Calculated properties

At the DFT (r2SCAN) level, a titanium atom occupying a tin lattice site (Ti$_{Sn}$) in fluorite-type PtSn$_2$ (space group Fm$\bar{3}$m, no. 225) (1 in 16) shows a lattice constant a of 6.452 Å, a mean distance from the doped site to its 4 nearest neighbours of 2.670 Å and a change in volume per atom of -1.511 %.
At the r2SCAN+D3(BJ) level, HfSn3S6Se2 (space group Pm) shows a lattice constant a of 6.427 Å, a lattice constant b of 3.687 Å and a lattice constant c of 12.13 Å.
At the hybrid DFT (HSE06) level, ordered PbS$_{0.25}$Te$_{0.75}$ (space group P4/mmm, no. 123) shows a lattice constant a of 4.534 Å, a lattice constant c of 12.74 Å, a density of 7.887 g/cm³, a mean distance to the nearest neighbour of 3.113 Å and a mean distance from Te to its 6 nearest neighbours of 3.221 Å.
According to DFT (r2SCAN), an aluminum atom occupying a mercury lattice site (Al$_{Hg}$) (site 1 of 5) in Mg$_2$Hg$_5$Te$_7$ (space group Cm, no. 8) (1 in 15) has a lattice constant a of 8.052 Å, a lattice constant b of 4.656 Å, a lattice constant c of 26.30 Å, a mean distance from the doped site to its 4 nearest neighbours of 2.670 Å and a change in volume per atom of 0.034 %.
At the DFT (r2SCAN) level, an arsenic atom occupying a nitrogen lattice site (As$_{N}$) in Sr$_2$RhPtN (space group P4/mmm, no. 123) (1 in 6) shows a lattice constant a of 5.427 Å, a lattice constant c of 3.843 Å, a mean distance from the doped site to its 2 nearest neighbours of 2.248 Å and a change in volume per atom of 6.235 %.
According to hybrid DFT (HSE06), ordered Mg$_{0.5}$Cd$_{0.5}$Se$_{0.5}$Te$_{0.5}$ (space group Cc, no. 9) has a lattice constant a of 8.876 Å, a lattice constant b of 8.874 Å, a lattice constant c of 7.675 Å, a density of 4.614 g/cm³, a mean distance to the nearest neighbour of 2.660 Å and a β of the conventional cell of 125.2 °.
At the DFT (r2SCAN) level, a copper atom occupying an aluminum lattice site (Cu$_{Al}$) (site 3 of 3) in ZrGa2-type TiAl$_2$ (1 in 24) shows a lattice constant a of 3.907 Å, a lattice constant b of 12.01 Å, a lattice constant c of 3.991 Å, a mean distance from the doped site to its 12 nearest neighbours of 2.789 Å and a change in volume per atom of -0.665 %.
At the DFT-PBEsol level, perovskite ytterbium orthochromite shows a lattice constant a of 5.491 Å, a lattice constant b of 7.409 Å and a lattice constant c of 5.113 Å. As measured, it has a = 5.489, b = 7.471, c = 5.183 Å (powder, X-ray diffraction, on the paper's own axes).
At the DFT-PBEsol level, a slab cut parallel to the (110) plane of PdNi$_4$ (about 9 Å thick ({100} on the underlying cubic axes)) shows a lattice constant a of 3.615 Å, a lattice constant b of 17.31 Å, a mean distance to the nearest neighbour of 2.408 Å and a height between the outermost atoms of 7.647 Å.
According to DFT (r2SCAN), a copper atom occupying a gold lattice site (Cu$_{Au}$) in Ca$_3$Pd$_8$Au (space group R3m, no. 160) (1 in 4) has a lattice constant a of 5.358 Å, a lattice constant c of 26.27 Å, a mean distance from the doped site to its 16 nearest neighbours of 3.168 Å and a change in volume per atom of -0.078 %.
At the DFT (r2SCAN) level, a nickel atom occupying an iron lattice site (Ni$_{Fe}$) in Heusler FeCo$_2$Ge (space group Fm$\bar{3}$m, no. 225) (25% Ni) shows a lattice constant a of 5.690 Å, a mean distance from the doped site to its 8 nearest neighbours of 2.458 Å and a change in volume per atom of -0.663 %.
According to DFT (r2SCAN), Zn2SnSe4 (space group P-42m) has a lattice constant a of 5.669 Å and a lattice constant c of 5.571 Å.